Computed values

- Al3InAs2Sb2 (space group P-4m2): PBEsol+D3(BJ) calculated largest gap near EF 0.938 eV, calculated HOMO-LUMO energy gap ΔEHL 0.938 eV
- CuBC4N4 (space group P-43m), Hg substituting for Cu, 1 in 4: DD-r2SCANH (remark: doubtful) calculated largest gap near EF 3.146 eV
- zinc-blende BP (space group F-43m), Cd substituting for B, 1 in 27: HSE calculated largest gap near EF 1.198 eV, calculated HOMO-LUMO energy gap ΔEHL 0.000 eV [measured: undoped BP (F-43m): band gap = 2.1 eV]
- Ga7Te10 (space group R32), Mn substituting for Ga (site 1 of 3), 1 in 14: r2SCAN+rVV10 (remark: doubtful: the moment doesn't fit the electron count, so bands are partly filled on this k-mesh) calculated largest gap near EF 0.814 eV, calculated HOMO-LUMO energy gap ΔEHL 0.000 eV
- Mg2Cr3GaS8 (space group R-3m), neutral Mg-on-Cr antisite, 28-atom cell: HSE (remark: not the ground state) calculated largest gap near EF 1.651 eV, calculated HOMO-LUMO energy gap ΔEHL 0.000 eV, cell spin magnetic moment 14 μ_B, largest local spin magnetic moment μ_spin 3.067 μ_B
- TiZr2GeO8 (space group Imm2), neutral Zr vacancy defect (site 1 of 2), 36 atoms per supercell: HSE (remark: doubtful) calculated largest gap near EF 1.426 eV, calculated HOMO-LUMO energy gap ΔEHL 1.244 eV, cell spin magnetic moment 2 μ_B, largest local spin magnetic moment μ_spin 1.170 μ_B
- K2RbTeH (space group P4/mmm), Cs substitutional on Rb, x_Cs = 12.5%: TASK calculated largest gap near EF 4.966 eV, calculated HOMO-LUMO energy gap ΔEHL 4.966 eV
- sphalerite (ZnS), Au substitutional on Zn, x_Au = 6.25%: TM calculated largest gap near EF 1.814 eV, calculated HOMO-LUMO energy gap ΔEHL 0.000 eV [measured: undoped ZnS (β, F-43m): band gap = 3.66 eV]
- alpha-UOF4: r²SCAN calculated largest gap near EF 2.868 eV, calculated HOMO-LUMO energy gap ΔEHL 2.868 eV
- epsilon-InSe, Na substitutional on Se (site 2 of 2), 1/16 substitution: HSE06+D3(BJ) (remark: doubtful) calculated largest gap near EF 0.578 eV, cell spin magnetic moment 0.500 μ_B, largest local spin magnetic moment μ_spin 0.047 μ_B [measured: undoped InSe (P-6m2): band gap = 1.31 eV (4 K, near-band-edge photoluminescence peak)]
- β-NaFeO2-type MgSiN2: r²SCAN calculated largest gap near EF 4.758 eV, calculated HOMO-LUMO energy gap ΔEHL 4.758 eV [measured: band gap = 5.6 eV (wurtzite-type superstructure, orthorhombic, powder, X-ray absorption and emission spectroscopy)]
- RuBiF6 (space group R-3): HSE (remark: doubtful: it relaxed to a cell whose proportions differ from the given one's by over 8%) calculated largest gap near EF 2.580 eV, calculated HOMO-LUMO energy gap ΔEHL 2.580 eV, largest local spin magnetic moment μ_spin 0.746 μ_B
- ZrS3 (space group P21/m): M05 calculated largest gap near EF 2.807 eV, calculated HOMO-LUMO energy gap ΔEHL 2.807 eV [measured: optical gap = 2.2 eV (ZrSe3 type, optical absorption)]
- AlAsSe3 (space group C2/m), Te substitutional on Se (next to 2 Al and 1 As), 1/18 substitution: r2SCAN+D3(BJ) calculated largest gap near EF 0.848 eV, calculated HOMO-LUMO energy gap ΔEHL 0.848 eV
- Zn2SnGeP4 (space group I-4), Cd substituting for Zn (site 2 of 2), 1 in 10: HSE calculated largest gap near EF 1.923 eV, calculated HOMO-LUMO energy gap ΔEHL 1.923 eV
- akimotoite (MgSiO3) (space group R-3), Cu substitutional on Si, 1/8 substitution: HSE calculated largest gap near EF 5.209 eV, calculated HOMO-LUMO energy gap ΔEHL 0.925 eV, cell spin magnetic moment 1 μ_B, largest local spin magnetic moment μ_spin 0.497 μ_B [measured: undoped MgSiO3 (enstatite, Pbca): band gap = 8.8 eV (300 K, normal-incidence specular reflectance)]